DFT results

CCa$_{2}$Fe$_{2}$Ge$_{2}$ (C2/m, #12) was studied in r²SCAN, where its B/G ratio equals 1.40, its compressional wave velocity equals 5.49 km s⁻¹, its transverse wave speed c$_{T}$ equals 3.32 km s⁻¹, its average sound speed v$_{avg}$ equals 3.67 km s⁻¹, its Θ$_{D}$ equals 423 K and its minimum lattice thermal conductivity equals 1.0 W m⁻¹ K⁻¹.
F$_{6}$MgPt (R$\bar{3}$, #148) was studied in r²SCAN, where its B/G ratio equals 1.21, its compressional wave velocity equals 3.69 km s⁻¹, its transverse wave speed c$_{T}$ equals 2.31 km s⁻¹, its average sound speed v$_{avg}$ equals 2.54 km s⁻¹, its Θ$_{D}$ equals 329 K and its minimum lattice thermal conductivity equals 0.87 W m⁻¹ K⁻¹.
Within r²SCAN, BaCaAgF7 (P21/c) is found to have a B/G ratio of 2.51, a compressional wave velocity of 4.07 km s⁻¹, a transverse wave speed c$_{T}$ of 2.08 km s⁻¹, an average sound speed v$_{avg}$ of 2.33 km s⁻¹, a Θ$_{D}$ of 281 K and a minimum lattice thermal conductivity of 0.75 W m⁻¹ K⁻¹.
CaF$_{6}$Ge (P312, #149) was studied in r²SCAN, where its B/G ratio equals 2.17, its compressional wave velocity equals 4.62 km s⁻¹, its transverse wave speed c$_{T}$ equals 2.47 km s⁻¹, its average sound speed v$_{avg}$ equals 2.76 km s⁻¹, its Θ$_{D}$ equals 345 K and its minimum lattice thermal conductivity equals 0.94 W m⁻¹ K⁻¹.
Within r²SCAN, Fe$_{3}$In$_{2}$S$_{2}$ (R$\bar{3}$m, #166) (remark: metallic, and in good metals electrons carry most of the heat) is found to have a B/G ratio of 1.38, a compressional wave velocity of 4.22 km s⁻¹, a transverse wave speed c$_{T}$ of 2.56 km s⁻¹, an average sound speed v$_{avg}$ of 2.83 km s⁻¹, a Θ$_{D}$ of 327 K and a minimum lattice thermal conductivity of 0.78 W m⁻¹ K⁻¹.
SrCaS2 (P4/mmm) was studied in r²SCAN+rVV10, where its B/G ratio equals 1.48, its compressional wave velocity equals 5.92 km s⁻¹, its transverse wave speed c$_{T}$ equals 3.53 km s⁻¹, its average sound speed v$_{avg}$ equals 3.91 km s⁻¹, its Θ$_{D}$ equals 397 K and its minimum lattice thermal conductivity equals 0.84 W m⁻¹ K⁻¹.
C$_{4}$Mn$_{17}$Si$_{2}$ (P2$_{1}$/m, #11) was studied in r²SCAN (remark: metallic, and in good metals electrons carry most of the heat), where its B/G ratio equals 1.37, its compressional wave velocity equals 5.87 km s⁻¹, its transverse wave speed c$_{T}$ equals 3.57 km s⁻¹, its average sound speed v$_{avg}$ equals 3.94 km s⁻¹, its Θ$_{D}$ equals 524 K and its minimum lattice thermal conductivity equals 1.4 W m⁻¹ K⁻¹.
Within r²SCAN, Ca3Pt7Au2 (R-3m) (remark: metallic, and in good metals electrons carry most of the heat) is found to have a B/G ratio of 2.83, a compressional wave velocity of 4.01 km s⁻¹, a transverse wave speed c$_{T}$ of 1.97 km s⁻¹, an average sound speed v$_{avg}$ of 2.21 km s⁻¹, a Θ$_{D}$ of 247 K and a minimum lattice thermal conductivity of 0.62 W m⁻¹ K⁻¹.
Within r²SCAN, KAuS5 (Ibam) is found to have a B/G ratio of 2.23, a compressional wave velocity of 2.60 km s⁻¹, a transverse wave speed c$_{T}$ of 1.38 km s⁻¹, an average sound speed v$_{avg}$ of 1.54 km s⁻¹, a Θ$_{D}$ of 156 K and a minimum lattice thermal conductivity of 0.34 W m⁻¹ K⁻¹.
Measurements on Bi (R-3m) find a longitudinal speed of sound of 2.18 km/s (bulk (plate) velocity) and a transverse speed of sound of 1.1 km/s (293 K, isotropic solid). Measurements on Bi (rhombohedral, R-3m) find a Debye temperature of 119 K. Within r²SCAN+rVV10, simple cubic elemental bismuth (remark: metallic, and in good metals electrons carry most of the heat) is found to have a B/G ratio of 1.42, a compressional wave velocity of 3.11 km s⁻¹, a transverse wave speed c$_{T}$ of 1.88 km s⁻¹, an average sound speed v$_{avg}$ of 2.08 km s⁻¹, a Θ$_{D}$ of 191 K and a minimum lattice thermal conductivity of 0.36 W m⁻¹ K⁻¹.
Within r²SCAN, Fe3Rh4In (P4/mmm) (remark: metallic, and in good metals electrons carry most of the heat) is found to have a B/G ratio of 2.84, a compressional wave velocity of 5.37 km s⁻¹, a transverse wave speed c$_{T}$ of 2.63 km s⁻¹, an average sound speed v$_{avg}$ of 2.95 km s⁻¹, a Θ$_{D}$ of 363 K and a minimum lattice thermal conductivity of 1.0 W m⁻¹ K⁻¹.
Within r²SCAN, CuPtZr$_{2}$ (P2$_{1}$/m, #11) (remark: metallic, and in good metals electrons carry most of the heat) is found to have a B/G ratio of 3.51, a compressional wave velocity of 4.53 km s⁻¹, a transverse wave speed c$_{T}$ of 2.06 km s⁻¹, an average sound speed v$_{avg}$ of 2.32 km s⁻¹, a Θ$_{D}$ of 262 K and a minimum lattice thermal conductivity of 0.69 W m⁻¹ K⁻¹.
Within r²SCAN, Nd1 Ru4 Sb12 (No. 204) (remark: metallic, and in good metals electrons carry most of the heat) is found to have a B/G ratio of 1.92, a compressional wave velocity of 4.63 km s⁻¹, a transverse wave speed c$_{T}$ of 2.57 km s⁻¹, an average sound speed v$_{avg}$ of 2.86 km s⁻¹, a Θ$_{D}$ of 296 K and a minimum lattice thermal conductivity of 0.66 W m⁻¹ K⁻¹.
H$_{5}$K$_{3}$Mn (I4/mcm, #140) was studied in r²SCAN, where its B/G ratio equals 1.40, its compressional wave velocity equals 4.25 km s⁻¹, its transverse wave speed c$_{T}$ equals 2.57 km s⁻¹, its average sound speed v$_{avg}$ equals 2.84 km s⁻¹, its Θ$_{D}$ equals 321 K and its minimum lattice thermal conductivity equals 0.75 W m⁻¹ K⁻¹.
ordered Sn$_{0.2}$Ge$_{0.8}$Te (Immm, #71) was studied in r²SCAN+rVV10, where its B/G ratio equals 1.44, its compressional wave velocity equals 3.94 km s⁻¹, its transverse wave speed c$_{T}$ equals 2.37 km s⁻¹, its average sound speed v$_{avg}$ equals 2.62 km s⁻¹, its Θ$_{D}$ equals 259 K and its minimum lattice thermal conductivity equals 0.53 W m⁻¹ K⁻¹.
Ge$_{4}$PdPt$_{3}$Y$_{2}$ (P$\bar{4}$m2, #115) was studied in r²SCAN (remark: metallic, and in good metals electrons carry most of the heat), where its B/G ratio equals 4.44, its compressional wave velocity equals 4.20 km s⁻¹, its transverse wave speed c$_{T}$ equals 1.75 km s⁻¹, its average sound speed v$_{avg}$ equals 1.98 km s⁻¹, its Θ$_{D}$ equals 223 K and its minimum lattice thermal conductivity equals 0.61 W m⁻¹ K⁻¹.
As measured, As (R-3m) has a Debye temperature of 282 K (compiled low-temperature limit). orthorhombic arsenic was studied in r²SCAN+rVV10, where its B/G ratio equals 1.77, its compressional wave velocity equals 3.27 km s⁻¹, its transverse wave speed c$_{T}$ equals 1.85 km s⁻¹, its average sound speed v$_{avg}$ equals 2.06 km s⁻¹, its Θ$_{D}$ equals 214 K and its minimum lattice thermal conductivity equals 0.47 W m⁻¹ K⁻¹.
Within r²SCAN, AgAu$_{2}$La$_{2}$ (P4/mbm, #127) (remark: metallic, and in good metals electrons carry most of the heat) is found to have a B/G ratio of 3.99, a compressional wave velocity of 3.08 km s⁻¹, a transverse wave speed c$_{T}$ of 1.34 km s⁻¹, an average sound speed v$_{avg}$ of 1.51 km s⁻¹, a Θ$_{D}$ of 151 K and a minimum lattice thermal conductivity of 0.36 W m⁻¹ K⁻¹.
Within r²SCAN, La$_{2}$PtSn$_{4}$ (Amm2, #38) (remark: metallic, and in good metals electrons carry most of the heat) is found to have a B/G ratio of 2.02, a compressional wave velocity of 3.70 km s⁻¹, a transverse wave speed c$_{T}$ of 2.02 km s⁻¹, an average sound speed v$_{avg}$ of 2.25 km s⁻¹, a Θ$_{D}$ of 222 K and a minimum lattice thermal conductivity of 0.47 W m⁻¹ K⁻¹.
Within r²SCAN, Al$_{2}$Co$_{2}$Ir$_{2}$MnZr (P$\bar{4}$m2, #115) (remark: metallic, and in good metals electrons carry most of the heat) is found to have a B/G ratio of 2.04, a compressional wave velocity of 5.54 km s⁻¹, a transverse wave speed c$_{T}$ of 3.02 km s⁻¹, an average sound speed v$_{avg}$ of 3.36 km s⁻¹, a Θ$_{D}$ of 417 K and a minimum lattice thermal conductivity of 1.1 W m⁻¹ K⁻¹.
Within r²SCAN, AuCaY$_{2}$ (Cmcm, #63) (remark: metallic, and in good metals electrons carry most of the heat) is found to have a B/G ratio of 3.00, a compressional wave velocity of 3.21 km s⁻¹, a transverse wave speed c$_{T}$ of 1.54 km s⁻¹, an average sound speed v$_{avg}$ of 1.73 km s⁻¹, a Θ$_{D}$ of 166 K and a minimum lattice thermal conductivity of 0.36 W m⁻¹ K⁻¹.
Within r²SCAN+rVV10, CuSiF6·4H2O (P21/c) is found to have a B/G ratio of 1.75, a compressional wave velocity of 4.63 km s⁻¹, a transverse wave speed c$_{T}$ of 2.64 km s⁻¹, an average sound speed v$_{avg}$ of 2.93 km s⁻¹, a Θ$_{D}$ of 429 K and a minimum lattice thermal conductivity of 1.3 W m⁻¹ K⁻¹.
Within r²SCAN, Co$_{5}$Si (Pmmn, #59) (remark: metallic, and in good metals electrons carry most of the heat) is found to have a B/G ratio of 2.73, a compressional wave velocity of 5.90 km s⁻¹, a transverse wave speed c$_{T}$ of 2.93 km s⁻¹, an average sound speed v$_{avg}$ of 3.28 km s⁻¹, a Θ$_{D}$ of 442 K and a minimum lattice thermal conductivity of 1.3 W m⁻¹ K⁻¹.
ordered Ta$_{0.8}$Nb$_{0.2}$W (P4/mmm, #123) was studied in r²SCAN (remark: metallic, and in good metals electrons carry most of the heat), where its B/G ratio equals 3.54, its compressional wave velocity equals 4.51 km s⁻¹, its transverse wave speed c$_{T}$ equals 2.04 km s⁻¹, its average sound speed v$_{avg}$ equals 2.30 km s⁻¹, its Θ$_{D}$ equals 268 K and its minimum lattice thermal conductivity equals 0.73 W m⁻¹ K⁻¹.